| formula | space group | system | functional | remark | result | observed |
|---|---|---|---|---|---|---|
| Al3InSb2As2 | #8 | - | MACE-MPA-0 (machine-learned potential) | - | volume 27.8 A^3/atom | - |
| SnZrTiWS8 | #2 | - | PBEsol | - | B_0 36 GPa | - |
| InIr5 | #189 | - | PET-OMAD-S (machine-learned potential) | - | lowest optical phonon frequency at Γ (imaginary shown as negative) 107.9 cm-1 | - |
| PdMoTiHf | #216 | - | HSE06 | - | lowest optical phonon frequency at Γ (imaginary shown as negative) 158.0 cm-1 | - |
| SnGePb4 | P3m1 | - | PBEsol | - | volume 36.9 A^3/atom | - |
| V2TiSrO8 | #164 | constrained to the SrHfV2O8 lattice | r2SCAN0 | - | computed band-gap energy 4.84 eV | - |
| Cu2YMg | #225 | - | HSE06 | - | computed band-gap energy 0.00 eV | - |
| WSi | #198 | - | PBEsol | - | volume 14.2 A^3/atom | - |
| AlTiZr2 | #225 | - | r²SCAN | doubtful | volume 20.1 A^3/atom | - |
| Zn3CuAgLa | #187 | - | LDA | - | volume 17.1 A^3/atom | - |
| Si5Sn | P3m1 | - | r²SCAN | - | lowest optical phonon frequency at Γ (imaginary shown as negative) 71.84 cm-1 | - |
| Pb3Ge2S2Se3 | #160 | - | r²SCAN | - | m_h* (harmonic average over directions) 0.190 m_0 | - |
| CaLu2SbN | P4/mmm | - | PBEsol | without LO-TO splitting | highest Γ-point phonon frequency 417 cm-1 | - |
| Al3B2As5 | Imm2 | - | HSE06 | - | maximum distance from As to its first-shell neighbors 2.450 Å | - |
| SnCd3SSe3 | R3m | at 0.5 GPa | rMGGAC | doubtful: the run may have ended in a false, metastable or unconverged electronic or spin state | computed band-gap energy 0.15 eV | - |
| Ruddlesden-Popper SnBa2O4 | #139 | +4.5% axial strain in the [100] direction | PBEsol | - | computed band-gap energy 2.59 eV | - |
| WTiSc | #74 | - | PBEsol | - | B_0 130 GPa | - |
| Bi4Sn2ZnHg | #82 | - | r²SCAN | - | cell length a 6.632 Å; unit cell dimension c 13.31 Å; theoretical density 7.601 g cm⁻³; average nearest-neighbour interatomic distance 2.809 Å | - |
| Mg3Ba | #194 | - | HSE06 | doubtful: it includes the strain energy of another functional's geometry | ΔH_f 0.00 eV atom⁻¹ | - |
| SbLaO3 | R3m | - | CHGNet 0.3.0 (machine-learned potential) | - | maximum zone-centre vibrational frequency of the computational cell 594.5 cm-1 | - |
| Al2Y | #191 | - | r2SCAN-L | - | ΔH_f -0.55 eV atom⁻¹ | Al2Y (Fd-3m): formation enthalpy = -160.4 kJ/mol (Calvet calorimetry) |
| FeN4 | P-1 | -2% biaxial strain in the (001) plane | PBEsol | - | N(E) within ~0.2 eV of E_F 0.326 states/eV per atom; degree of spin polarisation around E_F -45.28 %; max. atomic spin moment m_s 0.135 Bohr magnetons; elastic strain energy 12.33 meV atom⁻¹; average in-plane stress (σ_xx + σ_yy)/2 (tensile > 0) -14.02 GPa | - |
| AlGaIn2P3Sb | #8 | -2% (001) biaxial strain | HSE06 | - | computed band-gap energy 0.85 eV | - |
| InZrHf | #129 | - | LDA | - | N(E) within ~0.2 eV of E_F 0.933 states/eV per atom | - |